MgSnO2F2 (Pmma)
functional: r²SCAN
calculated lowest direct bandgap: 2.86 eV

y-yttrium pyrosilicate
functional: r²SCAN
V/N: 12.8 Å^3/atom
experiment: volume 12.79 Å³/atom (diffraction)

AlGeO3 (P-31m), temperature: 300
functional: Boltzmann equation in the hybrid HSE06
average lattice thermal conductivity at 300 K from the Boltzmann transport equation (HSE06): 44.95 W/(m·K)
HSE06 Boltzmann-transport lattice thermal conductivity κl along the poorest-conducting direction at 300 K: 33.78 W/(m·K)
ratio of maximum to minimum directional lattice thermal conductivity at 300 K from the Boltzmann transport equation with HSE06: 1.50
mean ratio of phonon linewidth to phonon frequency at 300 K from the Boltzmann equation with HSE06 force constants: 0.60 %

K2YO2 (P-3m1)
functional: r²SCAN
modulus of rigidity: 14 GPa
Young's modulus: 38 GPa

MoSi2N4 (P6_3/mmc)
functional: HSE06
net magnetic moment μ: 0.00 μ_B/atom

Ba2Hf2Si3O12 (P2_13)
functional: r²SCAN
formation enthalpy: -3.39 eV atom⁻¹

Ac4Si3 (I-43d), (100) surface
functional: r²SCAN
surface energy per unit area: 0.86 J/m2

ThHf8Se18 (R-3m), (0001) slab
functional: r2SCAN+rVV10
surface energy per unit area: 0.15 J/m2

Tl2Zn3S4 (Ibam), (001) slab
functional: r2SCAN+rVV10
VBM depth below vacuum: 4.54 eV

Na4TeI2 (I4/mmm)
functional: r2SCAN+rVV10
modulus of rigidity: 7.8 GPa
Young's modulus: 20 GPa

NiPd4O5 (P4_2/m), temperature: 300
functional: Boltzmann equation in the hybrid HSE06
mean ratio of phonon linewidth to phonon frequency at 300 K from the Boltzmann equation with HSE06 force constants: 0.42 %
κC/(κP + κC) at 300 K (phonon BTE, HSE06): 0.51 %

CrRu (Pmma)
functional: r²SCAN
current spin polarization (I_maj − I_min)/(I_maj + I_min): 0.00 %
lowest plasma frequency ωp along any direction: 3.49 eV
maximum plasma frequency over all directions: 4.50 eV
ρλ product: 9.7 10⁻¹⁶ Ω m²
minimum ρλ over the transport axes: 8.0 10⁻¹⁶ Ω m²
(ρλ)_max (worst axis): 12.1 10⁻¹⁶ Ω m²